Simulation summary

compound  space group  functional  result  observed
NaNbSiO5  P21/c  HSE  calculated least direct gap 5.04 eV  -
BiPaO4  I41/amd  HSE  calculated least direct gap 3.70 eV; calculated band gap with spin-orbit coupling 3.33 eV  -
VWO5  P4/n  r2SCAN+U+rVV10  calculated least direct gap 2.14 eV  -
Gd3Al4Si2O4N7  P4bm  HSE  calculated least direct gap 4.10 eV  -
Cu4BeSi2S7  Cc  HSE  calculated least direct gap 1.85 eV; density 3.74 g/cm³; energy above competing phases 21 meV/atom  -
In2GeS4  C2/m  r2SCANh  calculated least direct gap 1.82 eV; density 4.59 g/cm³; energy above competing phases 94 meV/atom  -
K3NaLa4O8  R-3m  r²SCAN  calculated least direct gap 4.28 eV  -
thallium arsenic selenide  R3m  HSE  calculated least direct gap 1.39 eV  band gap = 1.3 eV
Cu2GaBTe4  I-4  HSE  calculated least direct gap 1.91 eV; calculated band gap with spin-orbit coupling 1.31 eV  -
Ru3BiSb5  Pc  HSE  calculated least direct gap 0.71 eV  -
AuTaO3  C2/m  HSE  calculated least direct gap 2.63 eV  -
Al2(CN2)3  R-3c  HSE  calculated least direct gap 4.21 eV  -
chromium silicon tritelluride  R-3  HSE  calculated least direct gap 1.28 eV  smallest direct gap = 1.2 eV
MgZnSn2As4  I-4  HSE  calculated least direct gap 0.98 eV; calculated band gap with spin-orbit coupling 0.87 eV  -
Au4Hf3O8  R-3m  HSE  calculated least direct gap 2.60 eV; calculated band gap with spin-orbit coupling 2.30 eV  -
yttrium cyanamide  R-3c  HSE  calculated least direct gap 5.31 eV; calculated band gap with spin-orbit coupling 5.22 eV  -
Y2GeO4S  Pbcm  HSE  calculated least direct gap 3.38 eV; calculated band gap with spin-orbit coupling 3.38 eV; density 4.95 g/cm³; energy above competing phases 72 meV/atom  -
KNbTeO6  Ima2  HSE  calculated least direct gap 4.43 eV  -
Li4Cd2Sn2SeS7  P1  HSE  calculated least direct gap 2.81 eV; calculated band gap with spin-orbit coupling 2.78 eV  -
Ga2TeS  Pnnm  HSE  calculated least direct gap 1.39 eV; calculated band gap with spin-orbit coupling 1.31 eV  -
Sn2Nb2O7  C2/c  HSE  calculated least direct gap 3.22 eV; density 5.27 g/cm³  -
KLiSiB3  R-3m  HSE  calculated least direct gap 2.02 eV  -
Y2CoMnO6  P21/c  HSE  calculated least direct gap 3.29 eV; density 5.91 g/cm³; energy above competing phases -2 meV/atom  -
SrLaGaSnO6  P21  HSE  calculated least direct gap 4.43 eV; calculated band gap with spin-orbit coupling 4.39 eV  -